L12 MgAg3 (Pm-3m), (001) plane strained biaxially by +1% | optB88-vdW | V/N 18.0 Å³ per atom; vs measured: unstrained MgAg3 (Pm-3m): volume = 17.34 Å³/atom (diffraction)
hexagonal CsNiF3 | DFT-r2SCAN | largest single-site spin moment (m_max) 1.740 μB; vs measured: ordered moment = 2.26 μB (for Ni, neutron diffraction)
Pb2HgB2O6 (R-3m) | MACE-MPA-0 (machine-learned potential) | VRH shear modulus G 9.23 GPa | VRH Young's modulus 26.76 GPa | elastic modulus C11 136.7 GPa | elastic modulus C12 124.5 GPa | elastic modulus C13 51.57 GPa | elastic modulus C33 106.4 GPa
Ti2CoCu (P4/mmm), -2% uniaxial deformation along [100] | PET-OMat-S (machine-learned potential) | V/N 13.7 Å³ per atom
Zn2Cd2SSeTe2 (Pmm2) | DFT-PBE (remark: doubtful) | directional harmonic mean hole mass ⟨1/mh*⟩⁻¹ 0.150 m_e
B1 RbCl | MS2 | V/N 36.4 Å³ per atom; vs measured: volume = 35.60 Å³/atom (diffraction)
Sc2GaN3 (I4/mmm) | GW (G0W0@PBE) | calculated direct band gap 1.414 eV
LaYAl2O6 (I-42m), (001) plane strained biaxially by -3% | HSE06@PBE | calculated E_gap 5.12 eV
wurtzite GaN (P63mc), +3% biaxial strain in the (0001) plane | DFT-PBEsol | lattice parameter a 3.277 Å | cell parameter along the c axis 5.110 Å | mass per unit volume 5.850 g/cc | ⟨dNN⟩ 1.960 Å | minimum first-shell coordination distance d_min of Ga 1.960 Å | maximum first-shell Ga–neighbour separation r_max 1.984 Å; vs measured: unstrained GaN (hexagonal, P63mc): a = 3.19, c = 5.19 Å, density = 6.1 g/cm³ (293 K)
Ge3Si (P-6m2) | DFT-PBEsol | elastic modulus C44 42.58 GPa
Ti2Ni (Fd-3m), P = 1.5 GPa | WC (remark: doubtful: the average over energy may be far from the value at the Fermi level itself, and can even change the other way) | electronic DOS in a window of about ±0.4 eV centered on the Fermi energy 1.458 states/eV per atom
In2AlAsSb2 (F222), (001) plane strained biaxially by +3%, remaining dimensions unchanged | DFT (LDA) | calculated E_gap 0.00 eV